LiMnF₄ [P2₁/c, monoclinic] by WC => highest spin moment of any atom 3.608 μB
YLu2ScO6 [R3], neutral Lu vacancy (site 2 of 2), 30-atom cell, from the pure elements by HSE06 (remark: doubtful: it includes the strain energy of another functional's geometry) => formation energy E_f 15.0 eV
Mg4La4N4SO3 [Cm] by MACE-MPA-0 (machine-learned potential) => atomic volume 18 Å3/atom
CaAu4Cd2 [I4/mmm], (100) surface, 3.5 Å film by HSE06 => E_vac − E_F 4.8 eV
ZrTiTe₃ [P1̄, triclinic], bromine on the tellurium site (BrTe) (4-fold site), 1-in-18 replacement by MS1 => mean density of states in a window of roughly ±0.4 eV centred on E_F 0.678 states/eV per atom
Cs₂SeF₄Cl₂ [I4/m, tetragonal], (101) face, t_film = 17.4 Å by r2SCAN => electron affinity (EA) 2.9 eV
NbRuIr2 [P4/mmm], Co substituting for Ir, 1 in 16 by r2SCAN => cell parameter a 3.868 angstrom, cell length c 3.901 angstrom, average of the 12 shortest interatomic distances from the doping site 2.714 angstrom, volume change per atom -0.737 %
Ru7Rh5 [P3m1], Fe substituting for Rh (site 4 of 5), 20% Fe by vdW-DF => mean density of states in a window of roughly ±0.4 eV centred on E_F 1.076 states/eV per atom, spin polarisation in the vicinity of the Fermi level -2.97 %, total magnetization of the cell 2.151 μB, highest spin moment of any atom 2.430 μB
MoOCl₄ [I4, tetragonal], niobium on the molybdenum site (NbMo), 1-in-4 replacement by HSEsol => calculated widest gap in the density of states around E_F 1.835 eV, calculated energy gap between occupied and unoccupied states 0.318 eV, total magnetization of the cell 1 μB, highest spin moment of any atom 0.213 μB
Te [P2₁2₁2₁, orthorhombic] by optPBE-vdW => calculated widest gap in the density of states around E_F 0.711 eV, calculated energy gap between occupied and unoccupied states 0.711 eV; vs experimental value: Te (P3221): band gap = 0.33 eV
Zr₅Ga₃ [P6₃/mcm, hexagonal] by r2SCAN-L => mean density of states in a window of roughly ±0.4 eV centred on E_F 0.937 states/eV per atom
ScHfN₂ [R3̄m, rhombohedral], neutral vacancy on the scandium sublattice (VSc), 28-atom supercell by PBEsol => mean density of states in a window of roughly ±0.4 eV centred on E_F 0.194 states/eV per atom
CsFeGaF₆ [P312, trigonal], (112̄0) face, t_film = 5.4 Å by HISS => total magnetic moment per atom 0.4 μB/atom
Ni₂Cu [I4₁/amd, tetragonal], (001) face, t_film = 5.2 Å by PBEsol => mean density of states in a window of roughly ±0.2 eV centred on E_F 1.508 states/eV per atom, spin polarisation in the vicinity of the Fermi level -68.40 %, highest spin moment of any atom 0.627 μB
IrCuZnGa, (100)-oriented film, thickness ~10 Å, Ag replacing the outermost Cu atoms by LDA => E_vac − E_F 4.6 eV
SrV3O8 [C2/m], (100) surface, 4.3 Å film by HSE06 (remark: doubtful: differences from other cells or methods may come from unequal k-meshes, smearings or other settings) => highest spin moment of any atom 0.734 μB